Computed values

HSE06 hybrid DFT predicts that BBe2LiS4 (Pmn2_1) has a computed least direct gap of 4.66 eV, a density of 2.34 g/cm³ and an energy above competing phases of 25 meV/atom.
HSE06 hybrid DFT predicts that Al6Ba4O14 (R3m) has a computed least direct gap of 4.62 eV.
HSE06 hybrid DFT gives Ag4Ca3F18Li2Mg3 (P4/mbm) a computed least direct gap of 4.34 eV.
HSE06+D3 gives Cs2Li5SbTe2 (I4/mmm) a computed least direct gap of 2.01 eV, a computed band gap with spin-orbit coupling of 1.78 eV, a density of 4.46 g/cm³ and an energy above competing phases of 28 meV/atom.
HSE06 hybrid DFT gives Bi2O2Se3Sr2 (C2/m) a computed least direct gap of 1.75 eV and a computed band gap with spin-orbit coupling of 1.22 eV.
HSE06 hybrid DFT predicts that AgBr6Cs2Y (I4/m) has a computed least direct gap of 5.08 eV.
HSE06 hybrid DFT gives GeLi2Se3 (Cmc2_1) a computed least direct gap of 2.88 eV and a computed band gap with spin-orbit coupling of 2.50 eV.
HSE06 hybrid DFT gives Ba12ClMoP10Sn4 (P1) a computed least direct gap of 0.93 eV.
HSE06 hybrid DFT gives beta-CCuNS (R3m) a computed least direct gap of 3.67 eV, a density of 2.81 g/cm³ and an energy above competing phases of 257 meV/atom. In experiments on CCuNS (phase not stated), the density is 2.85 g/cm³ (288 to 298 K). In experiments on CCuNS (rhombohedral beta-CCuNS, R3m), the smallest direct gap is 3.84 eV (film, UV-vis absorption).
HSE06 hybrid DFT predicts that AlInO3 (R3m) has a computed least direct gap of 4.18 eV and a computed band gap with spin-orbit coupling of 3.93 eV.
r2SCAN meta-GGA predicts that As4O12Si3 (I-43d) has a computed least direct gap of 5.56 eV.
r2SCAN+U gives perovskite-type CdO3V a computed least direct gap of 0.72 eV.